Calculated properties

(100) BaZnBiSb surface (I4/mmm), film thickness 11.3 Å by HISS → work function φ 3.86 eV
Cd<sub>2</sub>OS (Cmc2<sub>1</sub>) by PET-MAD-S 1.6 (machine-learned potential) → atomic volume 19.0 Å³ per atom
Sc<sub>2</sub>Co<sub>2</sub>Si (C2/m), neutral scandium vacancy defect, 35 atoms per supercell by N12 → electronic density of states near the Fermi level (within about 0.4 eV) 0.942 states/eV per atom
Hf4InC2As (P-6m2) by BEEF-vdW (remark: doubtful: it includes the strain energy of another functional's geometry) → ΔH<sub>f</sub> -0.83 eV/atom
AgSn (I4/m), (101) surface, 8.9 Å film by r²SCAN+D3(BJ) (remark: doubtful: it includes the strain energy of another functional's geometry) → surface energy per unit area 0.74 J/m²
(11-20) Y<sub>2</sub>BiTe surface (R-3m), film thickness 10.9 Å by AM05 → work function φ 2.93 eV
AlB2-type ScB<sub>2</sub> (P6/mmm), oxygen substitutional on boron, on 1 of 16 sublattice sites by HSE06 → electronic density of states near the Fermi level (within about 0.4 eV) 0.205 states/eV per atom
Ag<sub>2</sub>ZnBr<sub>4</sub> (P-42m) by PBEsol → atomic volume 29.2 Å³ per atom
MgZn<sub>2</sub>O<sub>3</sub> (Pm) by SCAN+rVV10 → calculated largest energy gap near the Fermi level 1.787 eV, calculated energy gap between occupied and unoccupied states 1.787 eV [experimental value: MgZn2O3 (alloy, P63mc): band gap = 3.99 eV (film, optical transmission)]
BiSbSeTe<sub>2</sub> (R-3m), atomically thin sheet, 2 ML by rVV10 → electron band mass 0.08 m0
(11-20) TiSi<sub>2</sub>C<sub>3</sub> surface (P3m1), film thickness 4.7 Å by HSE06 (remark: doubtful: it includes the strain energy of another functional's geometry) → surface energy per unit area 2.59 J/m²
(010) Ta<sub>2</sub>NbAsP<sub>2</sub> surface (Amm2), film thickness 5.0 Å by r²SCAN+D3(BJ)-ATM → work function φ 4.39 eV
BaCu6As2 (P4/mmm) by PBEsol → electronic density of states near the Fermi level (within about 0.4 eV) 0.302 states/eV per atom
Rh<sub>2</sub>NiGa<sub>3</sub> (P4/mmm), neutral rhodium vacancy defect, 24-atom cell, μ<sub>i</sub> = μ<sub>i</sub>(pure element) by HSE06 (remark: doubtful: it includes the strain energy of another functional's geometry) → formation energy E<sub>f</sub> 1.77 eV
NbSnS2Se2 (P-3m1), Bi substituting for Sn, 1 in 4 by rVV10 → electronic density of states near the Fermi level (within about 0.4 eV) 0.407 states/eV per atom
ScPdNi<sub>4</sub> (F-43m), neutral scandium vacancy defect, 24-atom cell, μ<sub>i</sub> = μ<sub>i</sub>(pure element) by MACE-MPA-0 (machine-learned potential) → formation energy E<sub>f</sub> 4.59 eV
post-perovskite MgGeO3 (Cmcm), Pb substituting for Ge, 1 in 6 by GW (G0W0 from r²SCAN) → calculated largest energy gap near the Fermi level 4.061 eV, calculated energy gap between occupied and unoccupied states 4.061 eV [experimental value: undoped MgGeO3 (Pbca): optical gap = 5.68 eV (polycrystal, 295 K, diffuse reflectance)]
chalcopyrite MgSiP<sub>2</sub> by r²SCAN+SOC → calculated largest energy gap near the Fermi level 1.615 eV, calculated energy gap between occupied and unoccupied states 1.615 eV [experimental value: band gap = 2.03 eV (chalcopyrite, 298 K, pseudodirect, E perpendicular to c, photoconductivity)]
L12 TiPd<sub>3</sub>, zinc substitutional on palladium, on 1 of 24 sublattice sites by HSE06 → electronic density of states near the Fermi level (within about 0.4 eV) 0.733 states/eV per atom
Mg<sub>4</sub>NbPd<sub>5</sub> (P4/mmm) by r2SCAN → electronic density of states near the Fermi level (within about 0.4 eV) 0.393 states/eV per atom
Y2ZnSiN4 (Pm) by PET-OMat-S+D3(BJ) (machine-learned potential) → atomic volume 14.9 Å³ per atom
V<sub>3</sub>WC<sub>4</sub> (Fmm2) by r²SCAN-L (remark: doubtful: it includes the strain energy of another functional's geometry) → ΔH<sub>f</sub> -0.19 eV/atom
RbKN<sub>6</sub> (I422) by PBEsol → electron band mass 1.17 m0
CdZn3S3Se (P3m1), Ga substituting for Cd (next to 4 S), 1 in 8 by r²SCAN+D3(BJ)-ATM (remark: doubtful: the moment doesn't fit the electron count, so bands are partly filled on this k-mesh) → calculated largest energy gap near the Fermi level 0.788 eV, calculated energy gap between occupied and unoccupied states 0.000 eV
MgZrZn2 (Fm-3m), (110) surface, 16.1 Å film by HSEsol → work function φ 4.36 eV
Y<sub>2</sub>IrRh (P4/mmm), neutral iridium vacancy defect, 32-atom cell, μ<sub>i</sub> = μ<sub>i</sub>(pure element) by r2SCAN → formation energy E<sub>f</sub> 1.41 eV
CoNi<sub>3</sub>Ag<sub>2</sub>Sb<sub>8</sub> (Cm) by r2SCAN (remark: doubtful: it includes the strain energy of another functional's geometry) → ΔH<sub>f</sub> -0.03 eV/atom
BaCdOS, thin (11-20)-oriented layer, film thickness ~8 Å, plane indexed on the ordered lattice, Pb replacing the outermost Ba atoms by HSE06 → calculated band gap 3.50 eV
Ta2VMoC2 (P3m1), Mn substituting for V, 1 in 4 by r²SCAN+rVV10 (remark: doubtful: it includes the strain energy of another functional's geometry) → energy of substitution 1.62 eV
In<sub>3</sub>Ga<sub>2</sub>As<sub>2</sub>Sb<sub>3</sub> (R3m) by r2SCAN → lattice parameter along the a axis 4.392 Å, c-axis length 53.84 Å
NiV<sub>2</sub>S<sub>4</sub> (C2/m) by PBEsol → electronic density of states near the Fermi level (within about 0.2 eV) 0.722 states/eV per atom
MnCoPd<sub>3</sub>Ni<sub>3</sub> (P4mm), lithium substitutional on nickel (next to 2 Co, 2 Mn, 6 Ni and 2 Pd), on 1 of 12 sublattice sites by r2SCAN (remark: doubtful) → energy of substitution -0.02 eV